Calculated properties

zinc-blende SiGe (F-43m) by GW (G0W0@PBE) -> theoretical lowest direct band-gap energy E_dir 2.117 eV
Si4TaTi (F222), (010) in-plane biaxial strain of -1% by r2SCAN meta-GGA -> V/N 14 A^3/atom
AlMnNi2 (Fm-3m), under uniaxial strain of +1.5% in the [001] direction by DFT (PBEsol) -> V/N 12 A^3/atom
MoReS8W2 (Pmm2), (010) in-plane biaxial strain of +0.75% by PBE+D3(BJ) -> D(E) averaged from about 0.4 eV below to about 0.4 eV above EF 0.235 states/eV per atom
GeIn4La3 (I4/mcm), (110) in-plane biaxial strain of +1.5% by DFT (PBEsol) -> D(E) averaged from about 0.4 eV below to about 0.4 eV above EF 0.616 states/eV per atom, strain energy per atom 2.112 meV per atom, average in-plane normal stress (+ tensile, − compressive) 0.875 GPa
Heusler InMgNi2 by r2SCAN meta-GGA -> electronic density of states at the Fermi level N(EF) 0.590 states/eV per atom, average vF 5.998 10⁵ m/s
ordered Sn0.5Ge0.5S2, nanosheet, uniaxial strain of +1% in the sheet plane, transverse to the shortest primitive vector by DFT (PBE) -> in-plane strain perpendicular to the loading direction -0.252 %
WO2 (Pa-3) by PET-OMat-S (machine-learned potential) -> VRH shear modulus G 71.16 GPa, aggregate Young's modulus Y (VRH) 195.8 GPa, C11 329.7 GPa, C12 228.6 GPa, C44 89.47 GPa, Poisson's ratio from the Hill-averaged bulk and shear moduli 0.376
AsB4P2Sb (Pmm2) by DFT (PBEsol) -> V/N 13 A^3/atom
Mg2TlZn (F-43m) by PET-MAD-S 1.6 (machine-learned potential) -> enthalpy of formation 0.1 eV per atom
P4TlY3 (Pm-3m) by r2SCAN meta-GGA -> enthalpy of formation -1.3 eV per atom
Cs2F12Fe3Hf (C2/m) by PBE+U -> total magnetic moment per atom 0.2 μB per atom
Ag3SI (Pm-3m) by GW (G0W0@LDA) -> theoretical lowest direct band-gap energy E_dir 1.823 eV [experimental value: Ag3SI (α, Im-3m): optical gap = 1.47 eV (298 K, quenched, photoacoustic spectroscopy)]
Co2In9K (P6/mmm) by DFT (PBE) -> unit-cell parameter a 8.873 angstrom, unit-cell parameter c 4.287 angstrom, theoretical density 6.762 g/cc, average nearest-neighbor distance 2.821 angstrom, shortest In–neighbor distance in the first coordination shell 2.561 angstrom, maximum first-shell bond length around indium 3.284 angstrom [experimental value: a = 8.791, c = 4.236 Å (293 K, diffraction)]
ordered Sn0.125Si0.875 (R3m), (0001) in-plane biaxial strain of +1% by DFT (PBE) -> unit-cell parameter a 4.004 angstrom, unit-cell parameter c 38.87 angstrom, theoretical density 2.911 g/cc, average nearest-neighbor distance 2.394 angstrom, shortest Si–neighbor distance in the first coordination shell 2.353 angstrom, maximum first-shell bond length around silicon 2.618 angstrom
Al6Ni5Pd (C2/m), (010) in-plane biaxial strain of -1.5% by SevenNet-l3i5 (machine-learned potential) -> V/N 12 A^3/atom